1. InGaS₃ (R32, no. 155), (10-10) surface, t_film = 7.4 Å: HSE06@PBE calculated direct gap E_g,dir 2.430 eV [experiment: bulk InGaS3 (P61): band gap = 2.73 eV (imaging spectroscopic ellipsometry)]
2. Cd₂Zn₃S₃Se₂ (R3m, no. 160), (11-20) surface, t_film = 8.0 Å: HSE06 calculated direct gap E_g,dir 3.083 eV
3. SrS, (001)-oriented film, ~12 Å thick, outermost Sr replaced by Ba: revPBE calculated direct gap E_g,dir 2.291 eV
4. keatite (SiO₂), (001) surface, t_film = 4.6 Å: PBE0@PBE calculated direct gap E_g,dir 4.394 eV [experiment: bulk SiO2 (P42/mnm): optical gap = 8.75 eV (single crystal, 290 K, optical absorption threshold)]